Computed values

| Formula | Space group | System | Functional | Calculated band gap [eV] | expt. |
|---|---|---|---|---|---|
| cubic Hf3SiO8 | P-43m, No. 215 | - | SOGGA11 | 4.60 | - |
| tetragonal TiRhAg2 | I4/mmm, No. 139 | under 1.5 GPa pressure | DFT-PBEsol | 0.00 | - |
| SrCuSF | P4/nmm | - | PBE0 | 3.61 | band gap 3.1 eV |
| tetragonal Mo2IrZn | P4/mmm, No. 123 | - | WC | 0.00 | - |
| tetragonal Cd2SiTe4 | I-42m, No. 121 | - | DFT-HSE06 | 2.26 | - |
| Pb3S2Te | P-3m1 | - | DFT-HSE06 | 0.83 | - |
| orthorhombic ZnSnO3 | Pnma, No. 62 | - | B3LYP | 3.44 | ZnSnO3 (phase not stated): band gap 3.5 eV (1e+20 carriers per cm³) |
| L12 AuPd3 | Pm-3m, No. 221 | - | r2SCAN+SOC | 0.00 | - |
| trigonal CoCuSn2 | P-3m1, No. 164 | - | PBEsol+DMFT | 0.00 | - |
| orthorhombic Ta3Nb2W | Cmmm, No. 65 | - | PBEsol+DMFT | 0.00 | - |
| orthorhombic InAsO4 | Cmcm, No. 63 | - | DFT-HSE06 | 3.42 | - |
| Pb2Hg3Te5 | I-4m2 | - | DFT-HSE06 | 0.78 | - |
| orthorhombic Na2AgBi | Cmcm, No. 63 | - | DSH | 0.70 | - |
| BaSrZr2O6 | I-42m | - | DFT (LDA) | 3.33 | - |
| In2Al3N5 | R-3m | +2% uniaxial strain along [11-20] | AM05 | 2.00 | - |
| orthorhombic Mg2CdSe2Te | Cmc2_1, No. 36 | - | DSH | 3.39 | - |